DFT results

r²SCAN predicts that the rhombohedral LaMg$_2$Ni$_9$(11$\bar{2}$3) surface (R$\bar{3}$m) has an E$_{surf}$ of 1.9 J/m^2.

HSE predicts that La4Ga2O9 (P21/c) has a calculated electronic band gap of 5.4 eV.

r²SCAN predicts that triclinic Sr$_2$La$_8$TiSi$_5$O$_{26}$ (P1) has a theoretical density of 5.23 g/cm^3, a formation energy with respect to competing phases of 10 meV atom⁻¹ and an atomisation energy per atom of 6.82 eV per atom.

r²SCAN gives orthorhombic Gd$_3$NSe$_3$ (Pnma) a bulk modulus B$_0$ of 61 GPa.

r²SCAN gives monoclinic Sr$_2$Rh$_2$Sb (C2/c) a shear modulus of elasticity of 31 GPa and a Young's modulus E of 80 GPa.

r²SCAN gives tetragonal SrNi$_4$Sn$_2$ (I4/mcm) a net spin moment of 0.0 Bohr magnetons per atom.

r²SCAN gives cubic Cu$_2$Hg$_2$SF$_6$ (Fd$\bar{3}$m) an enthalpy of formation of -1.5 eV per atom.

r2SCAN+rVV10 predicts that orthorhombic MgHg$_2$Se$_3$ (Imm2) has an enthalpy of formation of -0.6 eV per atom.

r²SCAN predicts that carrollite (copper cobalt sulfide) has a cell volume per atom of 15 Å³ per atom. In the lab, CuCo2S4 (Fd-3m) shows a volume of 15.14 Å³/atom (diffraction).

r2SCAN+rVV10 predicts that orthorhombic RuSi$_2$ (Cmce) has a shear modulus of elasticity of 125 GPa and a Young's modulus E of 311 GPa.

HSE gives orthorhombic Ga$_2$AlN$_3$ (Imm2) an enthalpy of formation of -0.9 eV per atom.

r²SCAN gives the (100) surface of Sr2ReN3 (C2/c) a work function φ of 2.6 eV.